First-principles data

| formula | space group | system | method | remark | E_form [eV per atom] | measured |
|---|---|---|---|---|---|---|
| Pt3S3Te2Se | - | two-dimensional crystal | LDA+SOC | doubtful: it includes the strain energy of another functional's geometry | -0.28 | - |
| PtNiSi | I-4m2 | - | r2SCAN | doubtful: it includes the strain energy of another functional's geometry | -0.62 | - |
| Mo2SSe3 | Pmn21 | - | PET-MAD-S 1.6+D3(BJ) (machine-learned potential) | - | -0.83 | - |
| GaAlN2 | P3m1 | - | PBEsol | doubtful: it includes the strain energy of another functional's geometry | -0.98 | - |
| InCr3O4Cl4 | Fmm2 | two-dimensional crystal, 1L | rev-vdW-DF2 | - | -1.62 | - |
| orthorhombic FeB4 | - | - | LDA | - | -0.22 | - |
| Co2NiRuSi8 | P4/mmm | - | PBE | - | -0.40 | - |
| chalcopyrite CuGaSe2 | I-42d | - | PBE | doubtful: it includes the strain energy of another functional's geometry | -0.47 | formation enthalpy = -316.6 kJ/mol |
| TiSnS4 | C2/m | - | r2SCAN+rVV10 | doubtful: it includes the strain energy of another functional's geometry | -1.00 | - |
| NaI | Fm-3m | - | r2SCAN | - | -1.61 | formation enthalpy = -287.9 kJ/mol (rock salt (B1), 298 K) |
| ordered Na0.5Li0.5Ba3N | P-6m2 | - | r2SCAN | doubtful: it includes the strain energy of another functional's geometry | -0.34 | - |
| Pb3Si2C | I-4m2 | - | LDA | - | 0.91 | - |
| ordered Sn0.5Ge0.5Te0.25Se0.75 | Pm | - | rev-vdW-DF2 | - | -0.31 | - |
| HfSnSi2O8 | Imm2 | - | MACE-MPA-0+D3(BJ) (machine-learned potential) | - | -2.73 | - |
| Cu2SnS3 | Cc | - | PBE | - | -0.34 | formation enthalpy = -263.8 kJ/mol (powder, measured enthalpy of 2CuS + SnS reaction) |
| TiSiC2 | P3m1 | - | PBE | - | -0.18 | - |
| Ga3AsN2 | Cmc21 | - | MACE-MPA-0+D3(BJ) (machine-learned potential) | - | -0.29 | - |
| ordered V3Sn0.25Ge0.25Si0.5 | Fm-3 | - | PBE | - | -0.33 | - |
| Na4TiSnO6 | C2 | - | PW91 | doubtful: it includes the strain energy of another functional's geometry | -2.12 | - |
| violarite (FeNi2S4) | - | - | r2SCAN | doubtful: it includes the strain energy of another functional's geometry | -0.41 | - |
| antifluorite Ir2P | - | - | PET-OMAD-S (machine-learned potential) | - | -0.45 | - |
| B2NP | P3m1 | - | r2SCAN | doubtful: it includes the strain energy of another functional's geometry | -0.32 | - |
| Zn3S2Se | Cm | - | PBE | - | -0.76 | - |
| In3Se2S | Cm | - | PBE+D3 | doubtful: it includes the strain energy of another functional's geometry | -0.55 | - |
| VMoO5 | P4/n | - | r2SCAN+rVV10 | doubtful: it includes the strain energy of another functional's geometry | -2.34 | - |
| BiSbO4 | Cmmm | - | PBE+D4 | doubtful: it includes the strain energy of another functional's geometry | -1.15 | - |
| MoSeS | C2/m | - | LDA | doubtful: it includes the strain energy of another functional's geometry | -0.90 | - |
| MnP-type ZrTe | Pnma | - | PBEsol | - | -0.95 | - |
| PrScAgZn | P4mm | - | r2SCAN | doubtful: it includes the strain energy of another functional's geometry | -0.34 | - |
| CdMg2O3 | Cm | - | MACE-MPA-0 (machine-learned potential) | - | -2.20 | - |
| HgZnTe2 | R3m | - | r2SCAN | - | -0.36 | - |
| Ta3AlCN3 | Pmm2 | - | PBEsol | doubtful: it includes the strain energy of another functional's geometry | -0.93 | - |